According to DFT-LDA, MgO [Fm-3m] (+3.38% shear strain between [001] and [110]) has a calculated smallest direct gap of 4.521 eV. As measured, unstrained MgO (rock-salt, Fm-3m) has a band gap of 8.0 eV (approximate value). At the DFT-LDA level, delafossite AgInO$_2$ [R$\bar{3}$m, no. 166] (at 5 GPa) shows a calculated smallest direct gap of 1.098 eV. In the lab, AgInO2 (3-layer polytype, R-3m) at ambient pressure shows a smallest direct gap of 3.0 eV (powder, diffuse reflectance). According to PBEsol+D3, ordered Mg$_{0.5}$Zn$_{0.5}$Se [P3m1, no. 156] has a formation energy of -0.88 eV per atom. At the EAM (force field) level, L12 Au$_3$Ag shows a volume of 16.8 Å³ per atom. According to DFT (PBEsol), antifluorite Na$_2$Te has a lattice constant a of 7.241 Å, a density of 3.037 g/cm³, a mean distance to the nearest neighbour of 3.135 Å, a shortest distance from Te to its first shell of neighbours of 3.135 Å and a longest distance from Te to its first shell of neighbours of 3.135 Å. In the lab, Na2Te (Fm-3m) shows a = 7.314 Å (antifluorite) and a density of 2.9 g/cm³. At the RPBE level, WSiC2 [P3m1] shows a density of states within about 0.2 eV of the Fermi level of 0.263 states/eV per atom and a mean Fermi velocity of 4.660 10⁵ m/s. According to DFT (PBEsol), ordered ZnTe$_{0.75}$S$_{0.25}$ [P$\bar{4}$3m, no. 215] has a shear modulus (Hill average) of 25.80 GPa, a Young's modulus (Hill average) of 67.10 GPa, a highest zone-centre vibration of the computed cell of 260.9 cm⁻¹, an energy of mixing from ZnTe and ZnS in the F-43m structure of 42.97 meV/atom, a Poisson's ratio (Hill average) of 0.301 and a longitudinal speed of sound in a polycrystal of 4.061 km/s. At the DFT (r2SCAN) level, AlB2-type TiB$_2$ [P6/mmm, no. 191] ([1$\bar{1}$00] axis strained uniaxially by -1.2%) shows a lowest optical phonon at the zone centre (negative if imaginary) of 517.5 cm⁻¹, an electron-phonon coupling constant λ of 0.117 and an electrons' mean free path at 300 K of 39.08 nm. At the Stillinger-Weber (force field) level, ordered Hg$_{0.5}$Zn$_{0.5}$Se$_{0.5}$Te$_{0.5}$ [R3m, no. 160] shows a bulk modulus of 56 GPa. According to PET-OMAD-S (machine-learned potential), TaSi3C4 [P3m1] has a shear modulus (Hill average) of 102.6 GPa, a Young's modulus (Hill average) of 264.0 GPa, an elastic constant C11 of 395.5 GPa, an elastic constant C12 of 100.1 GPa, an elastic constant C13 of 106.1 GPa and an elastic constant C33 of 447.4 GPa. According to DFT (PBEsol), BeZn$_2$S$_2$Se [P3m1, no. 156] has an elastic constant C13 of 45.42 GPa, an elastic constant C33 of 157.2 GPa, an elastic constant C44 of 32.33 GPa, a Poisson's ratio (Hill average) of 0.296, a longitudinal speed of sound in a polycrystal of 5.470 km/s and a transverse speed of sound in a polycrystal of 2.945 km/s. At the DFT (r2SCAN) level, cubic Mg$_2$Sn (+3% isotropic strain within the (001) plane) (remark: without LO-TO splitting) shows a highest zone-center phonon of 231 cm⁻¹. When unstrained Mg2Sn (antifluorite, Fm-3m) is measured, the highest zone-centre phonon is 221 cm⁻¹ (ceramic, 300 K, Raman spectroscopy).